wurtzite boron nitride, +1.2% biaxial strain in the (0001) plane | GW (G0W0@PBE) | theoretical lowest direct bandgap 9.989 eV; vs experiment: BN (hexagonal (h-BN), P63/mmc): smallest direct gap = 6.4 eV (film, 300 K, photocurrent spectroscopy)
zinc-blende ZnS (F-43m), +1% biaxial strain in the (111) plane | WC | average volume per atom 20 Å³/atom; vs experiment: unstrained ZnS (F-43m): volume = 19.09 Å³/atom (diffraction)